First-principles data

Li2CP2 [No. 69]
functional: GGA-PBEsol
ρ: 1.240 g/cc
avg. NN distance r_NN: 2.017 Å
average P nearest-neighbor distance: 1.646 Å

Cs2PtBr6, (110) thin film, approximately 8 Å thick, indexed in the ordered unit cell, with Cl on the outermost Br sites
functional: GGA-PBE
EA: 4.63 eV

Mg2H2O3 [No. 164], two-dimensional (2D) nanosheet, 1 ML
functional: HSE06@PBE
computed min. direct gap: 4.254 eV

FeS, iron-site bismuth in a sheet, 25% Bi doping
functional: HSE
remark: doubtful
total spin magnetic moment of the cell: 3 μB
largest on-site spin moment: 3.319 μB

Li2MgMn3O8 [No. 166], neutral antisite magnesium on the manganese sublattice, 56-atom simulation cell
functional: optB88-vdW
total spin magnetic moment of the cell: 31 μB
largest on-site spin moment: 2.731 μB

La2ScTl9 [No. 164]
functional: MACE-MPA-0 (machine-learned potential)
formation energy per atom: -0.27 eV per atom

α-quartz GeO2 [No. 152], (0001) facet, film 7.7 angstroms in thickness
functional: GGA-PBE
EA: 5.67 eV

Hg5STe4 [No. 44], (100) facet, film 4.5 angstroms in thickness
functional: PBE+D3
EA: 3.42 eV

Fe2Pt3Pd3 [No. 99]
functional: GGA-PBE
DOS near E_F (about ±0.4 eV): 1.068 states/eV per atom
spin polarization ratio near the Fermi energy: -37.34 %
largest on-site spin moment: 3.276 μB

CSi3 [No. 6]
functional: optB86b-vdW
DOS near E_F (about ±0.4 eV): 0.178 states/eV per atom

CaMgSi [No. 62], (001) facet, film 16.5 angstroms in thickness
functional: r²SCAN+D3(BJ)
remark: doubtful: it includes the strain energy of another functional's geometry
E_surf: 1.12 J m-2

GeSiO4 [No. 65], -1.5% biaxial strain in the (001) plane, {001} in the parent tetragonal cell
functional: HSE
computed largest gap near E_F: 5.348 eV
computed energy gap between occupied and unoccupied states: 5.348 eV

MgZnO2 [R-3m], Cl substituting for O, 1 in 14
functional: r²SCAN
substitution energy E_sub: 5.54 eV

r-BN [No. 160], two-dimensional (2D) nanosheet, layer count 2
functional: HSE
computed band gap E_g: 5.71 eV
expt.: BN (R3m): optical gap 6.15 eV (film, 1 layer, 4 K, deep-UV reflectance contrast)

InAlAsSb [No. 156], antimony-site germanium, 1 in every 9 substituted
functional: GGA-PBEsol
DOS near E_F (about ±0.4 eV): 0.106 states/eV per atom

Pt2Si [No. 139]
functional: r²SCAN
remark: doubtful: it includes the strain energy of another functional's geometry
formation energy per atom: -0.74 eV per atom
expt.: formation enthalpy -190 kJ/mol (298.15 K, calorimetry)